When Sn3S4Se2 (No. 164) (+0.75% isotropic strain within the (0001) plane) is calculated with LDA, the mean electron mass is 0.32 electron masses.

We ran PBE on brookite TiO2 (No. 61) (+1.6% biaxial strain in (010), no Poisson relaxation) (remark: doubtful) and found that its energy relative to the unstrained cell is 6.524 meV/atom.

When AlGaIn2N4 (No. 6) is calculated with PBE, the lattice constant a is 5.470 Å, the lattice constant b is 3.350 Å, the lattice constant c is 5.867 Å, the density is 5.905 g/cm³, the mean distance to the nearest neighbour is 1.991 Å and the β of the conventional cell is 90.08 °.

We ran MS2 on WTa2N3 (No. 143) and found that its density of states within about 0.4 eV of the Fermi level is 0.384 states/eV per atom.

When C15 Pd2Ca (at 6 GPa) is calculated with r²SCAN, the density of states within about 0.2 eV of the Fermi level is 0.502 states/eV per atom.

When zinc-blende AlN (-1.6% isotropic strain within the (001) plane) is calculated with PBE, the static permittivity is 9. In experiments on AlN (F-43m), the static permittivity is 8.07 (film, from the ellipsometric dielectric function).

We ran PET-MAD-S 1.6 (machine-learned potential) on GaCuSSe (No. 9) and found that its volume is 20 Å³ per atom.

When NaAu2 (Fd-3m) (at 2.5 GPa) is calculated with PBE, the volume is 20 Å³ per atom. In the lab, NaAu2 (Fd-3m) at ambient pressure shows a volume of 20.16 Å³/atom (diffraction).